Simulation summary

## L12 Pd3Sn (Pm-3m), -2% biaxial strain in the (001) plane
vdW-DF-C09 results
theoretical band gap: 0.00 eV

## CoMoWTi (Imm2, #44), +1% strain applied along the [010] axis
HSE results
theoretical band gap: 0.00 eV

## Mg3Hg2STe4 (R3m)
HSE results
theoretical band gap: 1.15 eV

## Cd3SSe2 (P3m1, #156)
BLYP results
theoretical band gap: 0.55 eV

## C8H5ClN2O6 (P-1, #2)
HSE06+D3(BJ) results
theoretical band gap: 3.77 eV

## NiZr2GeSi (C2/m, #12), -2.4% (001) biaxial strain
r²SCAN results
theoretical band gap: 0.00 eV

## C7H9NO2S (P1, #1), external pressure of 3 GPa
DD-RSH-CAM results
theoretical band gap: 6.57 eV

## VTlBr6 (F-43m, #216)
HSE results
theoretical band gap: 1.25 eV

## Na6Si2O7 (P2/c)
evGW0@PBEsol results
theoretical band gap: 6.37 eV

## YNaKCsCl6 (F-43m, #216)
optB88-vdW results
theoretical band gap: 5.04 eV

## SnFe3 (P6_3/mmc, #194), +1% strain applied along the [1-100] axis
HISS results
theoretical band gap: 0.00 eV

## Ba2SrCu3As3 (R32), R32 order with 67% unlike pairs
HSE12s results
remark: doubtful
theoretical band gap: 0.44 eV

## SnSr2Ba2S5 (P1, #1)
r²SCAN results
theoretical band gap: 1.89 eV

## CuHg2GaSe3S (Cc)
M06-SX results
theoretical band gap: 0.71 eV

## Cr5RbS8 (C2/m, #12), +1.5% (001) biaxial strain
PBEsol+U results
theoretical band gap: 0.64 eV

## GaAl4AsSb4 (Cm)
GGA-PBEsol results
theoretical band gap: 0.76 eV

## Ga2Ru3Mo3 (R3m, #160), +1% (0001) biaxial strain
HSE results
theoretical band gap: 0.00 eV

## PtCoMg4Ba2 (Amm2, #38), ordering with Amm2 symmetry, 44% of pairs unlike
GGA-PBEsol results
theoretical band gap: 0.00 eV

## NaCrTe2 (R-3m)
HSE results
theoretical band gap: 0.24 eV

## A15 Ti3Ir (Pm-3n), +1% uniaxial strain along [001]
r2SCAN+SOC results
theoretical band gap: 0.00 eV
experiment: unstrained Ti3Ir (Pm-3n): band gap 0 eV (a metal, no gap)

## Cu3Mg3P4 (P-43m, #215), at the lattice parameters of Mg3Cu3As4
r²SCAN results
theoretical band gap: 0.00 eV

## Al2MoTi3 (P-3m1, #164), ε = +1.5% along [0001], all other strain components zero
HSE results
theoretical band gap: 0.00 eV

## Mn3P (I-4, #82), +1.6% strain applied along the [001] axis
r²SCAN results
theoretical band gap: 0.00 eV
experiment: unstrained Mn3P (I-4): band gap 0 eV (a metal, no gap)

## InAg6Cu2 (Immm, #71)
HSE results
theoretical band gap: 0.00 eV